GGA-PBEsol gives La<sub>3</sub>N<sub>2</sub>S in P-3m1, trigonal a bulk elastic modulus of 114 GPa.
r²SCAN gives ZrTa<sub>5</sub>Ru<sub>8</sub>Ga<sub>2</sub> in P2/m, monoclinic a density of 13.19 g/cm^3, a mean nearest-neighbour (NN) spacing of 2.664 Å, an a of 7.625 Å, a lattice parameter b of 4.401 Å, a unit-cell parameter c of 7.722 Å and an angle β between the conventional lattice vectors a and c of 109.2 degrees.
GGA-PBEsol predicts that the (10-11) surface of GeSb2Te4 in R-3m (3.7 Å film) has a N(E) within ~0.2 eV of E<sub>F</sub> of 0.577 states/eV per atom.
Measurements on Ba2N (R-3m) find a volume of 35.03 Å³/atom (293 K, diffraction). GGA-PBEsol gives Ba2N in R-3m a volume per atom of 33.6 Å³ per atom.
r²SCAN predicts that PtCo<sub>2</sub>Cu<sub>3</sub> in Pm, monoclinic has a N(E) within ~0.4 eV of E<sub>F</sub> of 0.602 states/eV per atom, a spin polarization near the Fermi level of -46.97 % and a maximum site-projected spin moment of 1.980 μB.
r2SCAN+rVV10 predicts that a Mn<sub>Fe</sub> center (site 2 of 2) in Fe<sub>2</sub>TlSnO<sub>6</sub> in R3, rhombohedral (1 of 8 replaced) (remark: doubtful: it includes the strain energy of another functional's geometry) has a substitutional energy of -1.41 eV.
Measurements on AgGaS2 (I-42d) find a C44 of 24.1 GPa (tetragonal, single crystal, 298 K), a Poisson's ratio of 0.37 and a Debye temperature of 255 K. GGA-PBEsol gives chalcopyrite AgGaS<sub>2</sub> in I-42d, tetragonal an elastic stiffness constant C<sub>44</sub> of 26.93 GPa, a ν<sub>VRH</sub> of 0.363, a v<sub>L</sub> (polycrystal) of 4.608 km s⁻¹, a polycrystalline transverse sound velocity of 2.137 km s⁻¹ and a Debye temperature from elastic constants of 260.0 K.
r²SCAN predicts that Mn<sub>3</sub>Fe<sub>4</sub>Pd<sub>3</sub>Ni<sub>4</sub> in P4mm, tetragonal has a N(E) within ~0.4 eV of E<sub>F</sub> of 0.692 states/eV per atom, a spin polarization near the Fermi level of -58.72 %, a Hill-averaged shear modulus G<sub>H</sub> of 58.10 GPa, an E<sub>VRH</sub> of 155.1 GPa, an elastic stiffness constant C<sub>11</sub> of 226.5 GPa and an elastic stiffness constant C<sub>12</sub> of 83.53 GPa.
r2SCAN+D3(BJ)-ATM predicts that Sn substituting for Si in HfPtSi in Pnma (1 in 8) (remark: doubtful: it includes the strain energy of another functional's geometry) has a substitutional energy of 1.82 eV.
HSE predicts that a neutral Sb vacancy (site 1 of 4) in In6AlSb7 in Imm2 (28-atom cell, from the pure elements) (remark: doubtful: it includes the strain energy of another functional's geometry) has an E<sub>form</sub> of 2.75 eV.
HSE predicts that a Ba<sub>2</sub>Sr<sub>2</sub>Zn(110) slab in I4/mmm, tetragonal (8.7 Å thick film) has a calculated E<sub>gap</sub> of 0.00 eV.
Experimentally, NaAlI4 (Pnma) has a volume of 41.29 Å³/atom (diffraction). r²SCAN predicts that NaAlI<sub>4</sub> in I-4, tetragonal has a volume per atom of 47.4 Å³ per atom.
r²SCAN predicts that Pt substituting for Rh (11-fold site) in ScRh6P4 in P-6 (1 in 18) has a substitutional energy of 0.58 eV.
HISS predicts that an In<sub>V</sub> center in L12 VPd<sub>3</sub> (1 of 8 replaced) (remark: doubtful: the cells may be in different spin or electronic states, so their differences needn't come from the stated change) has a N(E) within ~0.4 eV of E<sub>F</sub> of 0.554 states/eV per atom, a spin polarization near the Fermi level of 11.37 % and a total magnetization of the cell of 17.27 μB.
DFT-LDA predicts that Mn<sub>6</sub>BSi<sub>2</sub> in P-62m, hexagonal has a calculated E<sub>gap</sub> of 0.00 eV.
MS2 gives Ti<sub>4</sub>Mn<sub>4</sub>VFe<sub>3</sub>Al<sub>4</sub> in P-43m, cubic a net magnetization of 0.69 Bohr magnetons per atom.
In the lab, LaS2 (phase not stated) shows a formation enthalpy of -156.7 kcal/mol (298 K). r²SCAN predicts that α-LaS2 in P21/c has a ΔH<sub>f</sub> of -2.17 eV/atom.
GGA-PBEsol gives ordered Ta<sub>2</sub>Ga<sub>0.5</sub>Al<sub>0.5</sub>C in Amm2, orthorhombic a N(E) within ~0.4 eV of E<sub>F</sub> of 0.338 states/eV per atom.
GGA-PBEsol predicts that an In<sub>Bi</sub> center (next to 8 Bi and 4 Sr) in ordered Sr<sub>0.5</sub>Ca<sub>0.5</sub>Bi<sub>3</sub> in P4/mmm, tetragonal (1 of 24 replaced) (remark: doubtful) has a N(E) within ~0.4 eV of E<sub>F</sub> of 0.498 states/eV per atom.
HSE predicts that the (010) surface of In2Ga3P2Sb3 in Cm (8.5 Å film) has an E<sub>surf</sub> of 0.49 J m-2.
vdW-DF-cx predicts that an Au<sub>Rh</sub> center (site 1 of 2) in IrRh<sub>3</sub> in I4/mmm, tetragonal (1 of 24 replaced) has a N(E) within ~0.4 eV of E<sub>F</sub> of 1.220 states/eV per atom.
r²SCAN gives a BaCaPb(100) slab in P4/nmm, tetragonal (10.5 Å thick film) an E<sub>surf</sub> of 0.60 J m-2.
r²SCAN gives Y2Cr2C3 in C2/m a ΔH<sub>f</sub> of -0.40 eV/atom.
r2SCAN+D3(BJ) gives double perovskite Sr<sub>2</sub>LuBiO<sub>6</sub> (remark: doubtful) a calculated largest gap near E<sub>F</sub> of 2.527 eV.